First-principles data

When monoclinic In2Ga2AlSb5 (C2) is calculated with PBEsol (remark: doubtful: it relaxed to a cell whose proportions differ from the given one's by over 8%), the atomic volume is 31.0 Å³ per atom. We ran LDA on trigonal ordered Cd0.625Hg0.375S (P3m1) (ordered P3m1 structure with 12% unlike-atom pairs) and found that its atomic volume is 24.2 Å³ per atom. When orthorhombic Cl (Cmce) (+2.25% [100] uniaxial strain) is calculated with HSE06+D3, the atomic volume is 32.0 Å³ per atom. Experiment gives unstrained Cl (Cmce) a volume of 29.05 Å³/atom (diffraction). When V4CrMo (Cmmm) is calculated with HISS, the atomic volume is 13.0 Å³ per atom. When KNaBeGeF6 (R3) is calculated with r2SCAN, the atomic volume is 15.9 Å³ per atom. When hexagonal Sc3As2Se (P6_3/mmc) is calculated with PBEsol, the atomic volume is 20.0 Å³ per atom. When C16H14IN3S2 (P1) (at 6 GPa) is calculated with rVV10, the atomic volume is 9.0 Å³ per atom. When tetragonal Nb4P5 (I4/m) is calculated with PBEsol, the atomic volume is 16.5 Å³ per atom. When β-KrF2 (P4_2/mnm) (under an applied pressure of 4 GPa) is calculated with r²SCAN+rVV10, the atomic volume is 16.7 Å³ per atom. When monoclinic C4H9PO4S (Pc) is calculated with rVV10, the atomic volume is 10.8 Å³ per atom. We ran r²SCAN+rVV10 on Ba3Ta2CrO9 (P-3m1) (+2% uniaxial strain along [0001]) and found that its atomic volume is 13.3 Å³ per atom. We ran PBEsol on orthorhombic MnFe4PdNi2 (Pmmm) and found that its atomic volume is 11.8 Å³ per atom. We ran r2SCAN on orthorhombic Ba2AuN (Cmcm) ((001) in-plane biaxial strain of -2%) and found that its atomic volume is 26.8 Å³ per atom. When Ag2SnCl6 (R-3) (-3% biaxial strain in the (0001) plane) is calculated with PET-OMAD-S+D3(BJ) (machine-learned potential), the atomic volume is 21.7 Å³ per atom. When tetragonal W3Si2 (P4/mbm) ((001) in-plane biaxial strain of -2%) is calculated with r2SCAN, the atomic volume is 14.1 Å³ per atom. We ran PBEsol on orthorhombic ScHfNO2 (I2_12_12_1) ((001) in-plane biaxial strain of -1%) and found that its atomic volume is 11.9 Å³ per atom. We ran LDA on H2NiO2 (P-3m1) and found that its atomic volume is 6.9 Å³ per atom. In the lab, it shows a volume of 7.80 Å³/atom (293 K, diffraction). When orthorhombic Ag4Co (Ibam) (+1.5% [100] uniaxial strain) is calculated with EAM (force field), the atomic volume is 16.7 Å³ per atom. We ran rev-vdW-DF2 on monoclinic In2Se5 (Cc) (-1% [100] uniaxial strain) and found that its atomic volume is 27.5 Å³ per atom. We ran CHGNet 0.3.0 (machine-learned potential) on Cd3PtGa3Ge2 (P-62m) (at 6 GPa) and found that its atomic volume is 18.5 Å³ per atom. We ran MACE-MPA-0 (machine-learned potential) on SnMnCrO6 (P312) and found that its atomic volume is 10.6 Å³ per atom. When triclinic C10H14O4Pt (P-1) (under an applied pressure of 2 GPa) is calculated with HSE06+D3(BJ), the atomic volume is 8.2 Å³ per atom. Experiment gives C10H14O4Pt (P-1) at ambient pressure a volume of 9.54 Å³/atom (200 K, diffraction). We ran HSE06+D3 on triclinic C6Al2Cl10N2S4 (P-1) (under an applied pressure of 1.5 GPa) and found that its atomic volume is 20.5 Å³ per atom. Experiment gives C6Al2Cl10N2S4 (P-1) at ambient pressure a volume of 22.63 Å³/atom (293 K, diffraction). When BaSrZr2O6 (R3m) (at 15 GPa) is calculated with MACE-MPA-0 (machine-learned potential), the atomic volume is 13.9 Å³ per atom.